We ran r²SCAN+rVV10 on Rb4Ag2CdTe4 (Amm2) and found that its density is 4.87 g/cm³, its energy above competing phases is 51 meV/atom and its cohesive energy is 2.74 eV/atom. When Ga3Nb3Si2O13 (P-62m) is calculated with r²SCAN, the theoretical band gap is 1.63 eV. We ran r²SCAN+rVV10 on IBrCl (C2/m) and found that its net moment is 0.00 μB per atom. When NaInF4 (Cmc2_1) is calculated with PBE, the density is 3.58 g/cm³, the energy above competing phases is 16 meV/atom and the cohesive energy is 3.92 eV/atom. When CsAgSe (P63/mmc) is calculated with HSE06+D3, the net moment is 0.00 μB per atom. We ran rev-vdW-DF2 on thallium bismuth telluride (R-3m) and found that its volume is 35.2 Å³ per atom. We ran HSE06 on KCd4P3 (P4/mmm) and found that its theoretical least direct gap is 0.95 eV. When Pb3I2Cl4 (R-3m) is calculated with HSE06, the theoretical band gap is 3.29 eV. When cubic perovskite potassium magnesium trifluoride is calculated with r²SCAN+rVV10, the volume is 12.4 Å³ per atom. When KMgF3 (Pm-3m) is measured, the volume is 12.70 Å³/atom (diffraction). When Th3OsIr2Sn3 (P-62m) is calculated with PBEsol, the net moment is 0.00 μB per atom. We ran r²SCAN on LiScSe2 (P3m1) and found that its electronic permittivity is 6.17, its lowest optical vibration at Γ is 110 cm⁻¹, its highest vibration at Γ, with the longitudinal shift is 432 cm⁻¹, its lowest polar vibration is 110 cm⁻¹ and its static birefringence is 1.45. We ran r²SCAN on Ra2AgAu (Amm2) and found that its density is 8.35 g/cm³, its energy above competing phases is 8 meV/atom, its cohesive energy is 2.76 eV/atom and its states at Fermi level is 0.64 per eV per atom. We ran r²SCAN on Ru2FeSn (Fm-3m) and found that its volume is 14.8 Å³ per atom. Experimentally, it has a volume of 14.91 Å³/atom (diffraction). When potassium hydroxide (Cmc2_1) is calculated with r²SCAN+rVV10, the density is 2.35 g/cm³, the energy above competing phases is -185 meV/atom and the cohesive energy is 3.52 eV/atom. In experiments on KOH (P21/m), the cohesive energy is 980.82 kJ/mol (298 K). In experiments on KOH (α, P21/m), the density is 2.12 g/cm³ (298 K). When BaTaS3 (P6_3/mmc) is calculated with r²SCAN, the width of the clear window above the lowest plasmon is 0.83 eV, the width of the hyperbolic range of photon energy is 0.45 eV, the chroma C* is 6, the lightness L* is 61, the redness a* is -5 and the yellowness b* is -2. We ran r²SCAN on Ba2ThPoO6 (P2_1/c) and found that its net moment is 0.00 μB per atom.